Simulation summary

According to rev-vdW-DF2, LiTaO3 in P4/mbm (remark: doubtful: it includes the strain energy of another functional's geometry) has an energy relative to the R3c structure of 90.59 meV/atom.

According to DFT-PBE, orthorhombic ordered MnS0.5Se0.5 in C222, No. 21 (under +2.25% shear between [001] and [100]) has a theoretical band gap of 1.16 eV.

According to DFT-PBE, monoclinic ordered AlP0.25As0.75 in Cm, No. 8 (46% unlike-species pairs, Cm ordering) has an energy relative to the Cm order with 42% unlike pairs of -0.459 meV/atom.

At the SevenNet-0 (machine-learned potential) level, rhombohedral La2TiBiO6 in R3, No. 146 shows a volume of 16.2 Å³ per atom.

At the PET-MAD-S 1.6 (machine-learned potential) level, hexagonal CaAgAs in P-62m, No. 189 shows a volume of 21.3 Å³ per atom. As measured, it has a volume of 21.32 Å³/atom (diffraction).

According to DFT-r2SCAN, cubic CsLiWO4 (lithium cesium tungstate) in F-43m, No. 216 has a Poisson's ratio (Hill average) of 0.329, a longitudinal speed of sound in a polycrystal of 3.614 km/s, a transverse speed of sound in a polycrystal of 1.823 km/s and an elastic Debye temperature of 219.0 K.

According to DFT-PBEsol, orthorhombic ordered Sn0.25Si0.75O2 in Cmmm, No. 65 has a lowest optical phonon at the zone centre (negative if imaginary) of 176.9 cm⁻¹, a mean electronic relative permittivity of 3.752 and a long-wavelength refractive index (mean over directions) of 1.937.

According to DFT-PBE, SiO2 in P6322 (+1.2% biaxial strain in the (10-10) plane) has a volume of 16.6 Å³ per atom. When unstrained SiO2 (P3221) is measured, the volume is 12.58 Å³/atom (298 K, diffraction).

According to GFN1-xTB (tight binding), trigonal Al6P5As in P3m1, No. 156 (remark: without LO-TO splitting) has a highest zone-center phonon frequency of 429 cm⁻¹.

At the SevenNet-l3i5 (machine-learned potential) level, orthorhombic Ba2SrTi3O9 in Cmmm, No. 65 (uniaxial [100] strain of -1.2%) shows a volume of 12.8 Å³ per atom.

According to DFT-PBEsol, tetragonal ordered Sn0.1Si0.4Ge0.5 in I-4m2, No. 119 (uniaxial [110] strain of -1%) has an energy relative to the unstrained cell of 0.719 meV/atom and a uniaxial stress, positive in tension of -0.954 GPa.

At the DFT-r2SCAN level, monoclinic Hf3Si3P8 in C2, No. 5 shows a volume of 20.0 Å³ per atom.